r2SCAN0 run on B4NP2As [P3m1], at 7.5 gigapascals (remark: doubtful) finished: calculated smallest direct gap = 1.468 eV
r2SCAN meta-GGA run on In3Ga2N2As3 [Cm] finished: calculated band gap = 0.0 eV
r2SCAN meta-GGA run on La3Pd2Ge4 [C2/m], -0.5% axial strain in the [010] direction finished: lattice constant a = 11.49 Å, lattice constant b = 4.312 Å, lattice constant c = 8.622 Å, density = 7.301 g/cm³, mean distance to the nearest neighbour = 2.728 Å, shortest distance from La to its first shell of neighbours = 3.240 Å
r2SCAN meta-GGA run on α-PbO2 [Pbcn], at 8 gigapascals finished: lattice constant a = 5.073 Å, lattice constant b = 5.704 Å, lattice constant c = 5.345 Å, density = 10.27 g/cm³, mean distance to the nearest neighbour = 2.101 Å, shortest distance from O to its first shell of neighbours = 2.101 Å; vs expt.: PbO2 (Pbcn): a = 4.947, b = 5.951, c = 5.497 Å (diffraction, on the paper's own axes); PbO2 (α (columbite type), Pbcn) at ambient pressure: density 9.75 g/cm³